DFT results

When rock-salt yttrium antimonide is calculated with r²SCAN+rVV10, the heat of formation is -1.41 eV atom⁻¹. Experiment gives it a formation enthalpy of -249.3 kJ/mol (powder, high-temperature direct synthesis calorimetry).